{"compound": "Hf2SSe3", "system": "sheet, +1.5% biaxial strain in its plane", "method": "CHGNet 0.3.0 (machine-learned potential)", "remark": "without LO-TO splitting", "highest optical phonon frequency at Γ [cm⁻¹]": 236}
{"compound": "NaYAsBr", "space_group": "No. 160", "system": "+1% (0001) biaxial strain", "method": "PET-OMAD-S (machine-learned potential)", "remark": "without LO-TO splitting", "highest optical phonon frequency at Γ [cm⁻¹]": 199}
{"compound": "ordered CaS0.5Te0.5", "space_group": "No. 187", "method": "MACE-MPA-0 (machine-learned potential)", "remark": "without LO-TO splitting", "highest optical phonon frequency at Γ [cm⁻¹]": 215}
{"compound": "GeSi2", "space_group": "No. 44", "system": "-0.8% (001) biaxial strain", "method": "DFT-LDA", "remark": "without LO-TO splitting", "highest optical phonon frequency at Γ [cm⁻¹]": 494}
{"compound": "Sc3AlGaN5", "space_group": "No. 44", "method": "GGA-PBE", "remark": "without LO-TO splitting", "highest optical phonon frequency at Γ [cm⁻¹]": 664}
{"compound": "ordered Ge0.75Si0.25", "space_group": "No. 166", "system": "+1.5% (0001) biaxial strain", "method": "GFN1-xTB (tight binding)", "remark": "without LO-TO splitting", "highest optical phonon frequency at Γ [cm⁻¹]": 375}
{"compound": "B5NP4", "space_group": "No. 160", "method": "MACE-MPA-0 (machine-learned potential)", "remark": "without LO-TO splitting", "highest optical phonon frequency at Γ [cm⁻¹]": 810}
{"compound": "ordered AlSe0.5S0.5", "system": "nanosheet, at the lattice parameters of Ga2SeS", "method": "PET-MAD-S 1.6+D3(BJ) (machine-learned potential)", "remark": "without LO-TO splitting", "highest optical phonon frequency at Γ [cm⁻¹]": 459}
{"compound": "SrHgPBr", "space_group": "No. 25", "system": "uniaxial strain ε = +1% along [001]", "method": "PET-OMAD-S+D3(BJ) (machine-learned potential)", "remark": "without LO-TO splitting", "highest optical phonon frequency at Γ [cm⁻¹]": 346}
{"compound": "Ga", "space_group": "No. 64", "system": "-4.5% (001) biaxial strain", "method": "PET-OMAD-S (machine-learned potential)", "remark": "without LO-TO splitting", "highest optical phonon frequency at Γ [cm⁻¹]": 253, "measured": "unstrained Ga (Cmce): highest zone-centre phonon 246 cm⁻¹ (Raman scattering)"}
{"compound": "Nb3Mo3PtAl", "space_group": "No. 25", "method": "PET-OMat-S (machine-learned potential)", "remark": "without LO-TO splitting", "highest optical phonon frequency at Γ [cm⁻¹]": 318}
{"compound": "ordered Ge0.25Si0.75", "space_group": "No. 156", "system": "pressure: 0.5 GPa", "method": "SevenNet-l3i5 (machine-learned potential)", "remark": "without LO-TO splitting", "highest optical phonon frequency at Γ [cm⁻¹]": 424, "measured": "Ge0.25Si0.75 (diamond-type random alloy, Fd-3m): highest zone-centre phonon 502 cm⁻¹ (film, 300 K, Raman scattering)"}
{"compound": "L10 FePd", "method": "SevenNet-l3i5 (machine-learned potential)", "remark": "without LO-TO splitting", "highest optical phonon frequency at Γ [cm⁻¹]": 134}
{"compound": "BaMgTi2O6", "space_group": "No. 160", "method": "SevenNet-l3i5+D3(BJ) (machine-learned potential)", "remark": "without LO-TO splitting", "highest optical phonon frequency at Γ [cm⁻¹]": 815}
{"compound": "Sc2InGaO6", "space_group": "No. 146", "method": "GGA-PBE", "remark": "without LO-TO splitting", "highest optical phonon frequency at Γ [cm⁻¹]": 613}
{"compound": "NbTiCoSi2", "space_group": "No. 119", "method": "PET-OMat-S (machine-learned potential)", "remark": "without LO-TO splitting", "highest optical phonon frequency at Γ [cm⁻¹]": 545}